Simulation summary

Ba4MgSn3O12 [Im-3m] was studied in HSE06, where its computed band gap equals 0.00 eV.
Y3ZnC [Pm-3m] was studied in r2SCAN, where its real part of the dielectric function at 633 nm equals 11 and its Im(ε) at 633 nm equals 11.
Within r2SCAN, Mg2Zr2C [R-3m] is found to have a D(E_F) of 0.41 per eV per atom.
Within r2SCAN+rVV10, KSr2Cd2Sb3 [Pnma] is found to have a formation enthalpy of -0.86 eV/atom.
Within r2SCAN, AuZn2 [Cmcm] is found to have a real part of the dielectric function at 633 nm of -22 and an Im(ε) at 633 nm of 21.
Within r2SCAN+rVV10, Ga2(SO4)(TeO3)(OH)2 [P21/m] is found to have a hole DOS effective mass of 13 m_e, a N_v at 300 K of 1.2e+21 cm⁻³ and a splitting of the top two valence bands of 0.00 eV.
Within r2SCAN+SOC, YSe2 [P21/c] is found to have a r2SCAN E_g w/ SOC of 0.27 eV.
Experimentally, C7H10O5 (P1) has a volume of 8.71 Å³/atom (100 K, diffraction). Within r2SCAN+rVV10, C7H10O5 [P1] is found to have an average volume per atom of 8.2 Å³ per atom.
Ba4LaPd3O12 [C2/m] was studied in HSE06, where its computed band gap equals 0.00 eV.
Sc6PdCu5 [Cmmm] was studied in r2SCAN, where its shear modulus G equals 42.8 GPa, its modulus of elasticity in tension equals 112 GPa, its negative ratio of transverse to axial strain equals 0.31, its calculated density equals 5.61 g/cm3, its hydrostatic bulk modulus equals 99.8 GPa and its A^U equals 0.07.
Ag3F5 [C2/m] was studied in r2SCAN, where its volume scaling exponent of the magnetic moment equals 0.00 and its hydrostatic bulk modulus equals 60.8 GPa.
Mg2Zn4Ga3 [P-1] was studied in r2SCAN, where its ratio of absorption cross-section to particle volume for a small sphere suspended in water at wavelengths of 400 to 700 nm equals 5.9 μm²/μm³ and its ratio of absorption cross-section to particle volume for a small sphere suspended in water at wavelengths of 700 to 1350 nm equals 2.6 μm²/μm³.
Within r2SCAN+rVV10, TlSO2Cl [P21] is found to have a minimum sulfur–oxygen bond distance d_min of 1.46 Å, a minimum sulfur–chlorine bond distance d_min of 2.57 Å and a minimum thallium–oxygen bond distance d_min of 2.98 Å.
CuMnTaO6 [P42nm] was studied in r2SCAN+U, where its ab-plane hole mass equals 1.8 m_e and its hole effective mass along the c axis equals 2.0 m_e.
Within r2SCAN, Ca4AuInN2 [Amm2] is found to have a DOS at the Fermi level (SOC included) of 0.21 per eV per atom.
Y4Bi3 [I-43d] was studied in r2SCAN+rVV10 (remark: metallic, and in good metals electrons carry most of the heat), where its K/G equals 2.06, its longitudinal wave velocity equals 3.64 km/s, its S-wave velocity V_S equals 1.98 km/s, its average sound speed v_avg equals 2.20 km/s, its Debye temperature (Θ_D) equals 213 K and its minimum lattice contribution to the thermal conductivity equals 0.44 W/(m·K).
Cm2Se2S [Cmcm] was studied in r2SCAN+rVV10, where its electron DOS mass m_de equals 0.34 m_e, its N_c at 300 K equals 4.9e+18 cm⁻³, its energy of the next same-spin conduction band above the lowest conduction band equals 0.38 eV, its spin splitting between the conduction band edges equals 0.34 eV, its hole mass equals 0.43 m_e and its hole DOS effective mass equals 0.35 m_e.
Rb2Gd2Te3S [P3m1] was studied in r2SCAN+rVV10, where its tellurium 5s band centre (filled states only, valence band top at zero) equals -10.04 eV, its Te 5p PDOS per atom integrated over occupied states equals 4.8, its tellurium 5p band centre (filled states only, valence band top at zero) equals -1.65 eV, its S 3p PDOS per atom integrated over occupied states equals 4.9 and its sulfur 3p band centre (filled states only, valence band top at zero) equals -2.57 eV.
Within r2SCAN+U, MnScF7 [P21] is found to have a modulus of the scandium nuclear quadrupole coupling e²Qq/h of 17.5 MHz and a maximum scandium nuclear quadrupole resonance (NQR) frequency of 3.75 MHz.
Within r2SCAN+rVV10, In2GaBi [P4/mmm] is found to have a color coordinate L* of 92, a CIELAB a* of 0.00, a color parameter b* of 1 and a CIELAB chroma C* of 1.
Within r2SCAN, Sr4InP [C2/c] (remark: metallic, and in good metals electrons carry most of the heat) is found to have a K/G of 2.19, a longitudinal wave velocity of 3.15 km/s, a S-wave velocity V_S of 1.68 km/s, an average sound speed v_avg of 1.87 km/s, a Debye temperature (Θ_D) of 166 K and a minimum lattice contribution to the thermal conductivity of 0.32 W/(m·K).
Within r2SCAN+rVV10, C18H18CuN8O16 [P-1] is found to have a magnetic moment of 0.02 Bohr magnetons per atom.
Within r2SCAN+rVV10, YScSe3 [C2] is found to have a shear modulus G of 34.1 GPa, a modulus of elasticity in tension of 83.5 GPa, a negative ratio of transverse to axial strain of 0.23, a calculated density of 4.76 g/cm3, a hydrostatic bulk modulus of 50.7 GPa and an A^U of 0.12.
Within r2SCAN, Ag5GaAl2 [Pbam] is found to have an unscreened free-electron (Drude) plasma energy of 7.12 eV, a minimum unscreened plasma energy over polarizations of 6.68 eV, a lowest plasmon energy of 9.67 eV, a plasmonic quality factor −ε_1/ε_2 at 633 nm of 0.99, a solar absorptivity of the opaque material of 22 % and a luminous transmittance T_lum for a 10 nm thin film of 22 %.